Calculated properties

The (11-20) surface of GaAlAsSb in P3m1 (6.3 Å film) was studied in LDA (remark: doubtful: it includes the strain energy of another functional's geometry), where its surface energy σ equals 0.64 J m⁻². Cd2AlGa3S8 in C2 was studied in r2SCAN, where its enthalpy of formation equals -0.93 eV atom⁻¹. TiNbMo2 in Imm2 was studied in PBE (remark: doubtful: it includes the strain energy of another functional's geometry), where its enthalpy of formation equals -0.11 eV atom⁻¹. A neutral Se vacancy (next to 3 Cd and 1 Zn) in CdZnSe2 in R3m (under +2% of biaxial strain in the (0001) plane ({111} on the underlying cubic axes), 28-atom cell, from the pure elements) was studied in PBEsol, where its defect formation enthalpy ΔHf equals 2.33 eV. Experiment gives C (single-layer graphene, P63/mmc) a work function of 4.57 eV (monolayer). A freestanding sheet of graphite (C) in P63/mmc, hexagonal (2-layer-thick film) was studied in PBEsol (remark: doubtful), where its workfunction equals 4.36 eV. Within LDA, Sb substituting for S in a sheet of Nb2CS2 (7.14% Sb doping) is found to have a DOS within ~0.4 eV of EF of 0.277 states/eV per atom. The (100) surface of Pd2InSb in Pmn21, orthorhombic (5.9 Å thick film) was studied in r2SCAN (remark: doubtful: it includes the strain energy of another functional's geometry), where its surface energy σ equals 1.03 J m⁻². Within PBEsol, a neutral Re monovacancy in VReB4 in P-6m2, hexagonal (calculated in a cell of 24 atoms) is found to have an average outward movement of the atoms coordinating the defect site of 0.020 angstrom and a maximum host-atom displacement of 0.033 angstrom. Within PBE, a neutral W-on-Si antisite (next to 4 Ge, 4 Mo, 1 Si and 1 W) in ordered W0.5Mo0.5Ge0.5Si1.5 in P4mm, tetragonal (calculated in a cell of 24 atoms) is found to have a DOS within ~0.4 eV of EF of 0.313 states/eV per atom. Within PET-MAD-S 1.6 (machine-learned potential), the (10-10) surface of Ru2B3 in P63/mmc, hexagonal (5.0 Å thick film) is found to have a surface energy σ of 2.85 J m⁻². Experiment gives bulk SiC (3C, F-43m) a smallest direct gap of 6.0 eV (298 K). The (10-10) surface of 4H-SiC (H-capped slab of thickness 8.0 Å) was studied in PBEsol+D3, where its theoretical direct gap Eg,dir equals 2.648 eV. Within PBEsol, a (0001)-oriented film of Ir2Ni (≈13-Å-thick layer, film plane {111} in the underlying cubic frame, outermost Ir exchanged for Pd) is found to have a DOS within ~0.2 eV of EF of 1.435 states/eV per atom, a DOS spin polarization near EF of -32.49 % and a largest on-site spin moment of 0.532 μ_B. Within PET-MAD-S 1.6 (machine-learned potential), B4 MgSe is found to have an atomic volume of 26.4 Å3/atom. A neutral In monovacancy (next to 6 In and 6 Sc) in ScNbInC in P-6m2, hexagonal (32-site supercell, all Δμ = 0 relative to the elemental phases) was studied in PBE (remark: doubtful: it includes the strain energy of another functional's geometry), where its defect formation enthalpy ΔHf equals 1.41 eV. Measurements on bulk CdSe (wurtzite, P63mc) find a band gap of 1.73 eV. Within HSE06@PBE, the (10-10) surface of cadmoselite (CdSe) (7.6 Å thick film) is found to have a theoretical direct gap Eg,dir of 2.051 eV. The (010) surface of Mg2Bi in Amm2, orthorhombic (5.3 Å thick film) was studied in PBEsol+D3, where its workfunction equals 3.30 eV. When BN (R3m) is measured, the optical gap is 6.15 eV (film, 1 layer, 4 K, deep-UV reflectance contrast). A freestanding sheet of rhombohedral BN (3-layer-thick film) was studied in PBE0@PBE, where its theoretical band-gap energy equals 6.26 eV. Within PET-OMAD-S+D3(BJ) (machine-learned potential), Cl substituting for S in GaS in R-3m, rhombohedral ((0001)-oriented, in-plane biaxial strain of +2.4%, 1 of 32 sites doped) is found to have a substitution energy E_sub of 0.43 eV. CrTiHfN3 in I4mm, tetragonal was studied in PET-OMat-S (machine-learned potential), where its C44 equals 88.90 GPa, its ν (Hill average) equals 0.273, its polycrystalline longitudinal sound velocity equals 6.891 km/s, its transverse sound velocity vt of the polycrystalline aggregate equals 3.851 km/s and its Debye temperature (elastic) equals 588.0 K. Within r2SCAN, H4MnO2Cl2 in C2/m, monoclinic (remark: not the ground state) is found to have a total magnetic moment per atom of 0.56 μB/atom. Within PBEsol, a neutral P-on-As antisite (next to 3 Al and 1 In) in InAl2As2P in P3m1, trigonal (54-site supercell, all Δμ = 0 relative to the elemental phases) is found to have a defect formation enthalpy ΔHf of -0.14 eV. Within EAM (force field), the (11-20) surface of FeCo in P-6m2 (4.8 Å film) is found to have a surface energy σ of 2.02 J m⁻². Within HSE06, the (11-20) surface of CdBe4S3Se2 in R3m, rhombohedral (7.2 Å thick film) is found to have a theoretical band-gap energy of 3.67 eV. Within BLYP, P substituting for Si (next to 2 Si and 2 Sn) in ordered Sn0.25Si0.75 in P2/m, monoclinic (8.33% P doping) is found to have a theoretical energy of the lowest unoccupied state relative to the highest occupied state of 0.000 eV. Within SCAN, ordered Si0.125Ge0.875 in P-43m, cubic is found to have an atomic volume of 22.5 Å3/atom. Within PBE+D3(BJ), a sheet of TaReS4 in Pm (1 layer) is found to have an average nearest-neighbor distance ⟨dNN⟩ of 2.404 angstrom, a thickness between the outermost atoms of 3.203 angstrom, a lattice parameter along the a axis of 3.183 angstrom and a cell length b of 5.513 angstrom. ZrSi4GeN8 in I-4, tetragonal was studied in LAK (remark: doubtful: it includes the strain energy of another functional's geometry), where its Si2GeN4–ZrSi2N4 mixing energy (I-42d endmembers as reference) equals 70.59 meV per atom. Within PBE, Pt3PdSi4 in Pm, monoclinic (+1.5% biaxial strain in the (010) plane, indexed on the ordered cell) is found to have a DOS within ~0.4 eV of EF of 0.254 states/eV per atom. Within RPBE, the (100) surface of VCoSi in Pnma (5.9 Å film) is found to have a workfunction of 4.49 eV. TaVN in P4/nmm, tetragonal was studied in PBEsol, where its lattice parameter along the a axis equals 3.047 angstrom, its unit-cell edge length c equals 7.348 angstrom, its density equals 11.97 g/cc, its average nearest-neighbor distance ⟨dNN⟩ equals 2.102 angstrom and its minimum atomic pair distance r_min equals 2.067 angstrom. Within PBE+rVV10L, a neutral O monovacancy in InCu3O2 in R-3m, rhombohedral (24-site supercell, all Δμ = 0 relative to the elemental phases) (remark: doubtful: it includes the strain energy of another functional's geometry) is found to have a defect formation enthalpy ΔHf of 1.95 eV. Within PBEsol, the (11-20) surface of N-phase NaNbO3 (5.5 Å thick film) is found to have an electron affinity (EA) of 2.47 eV.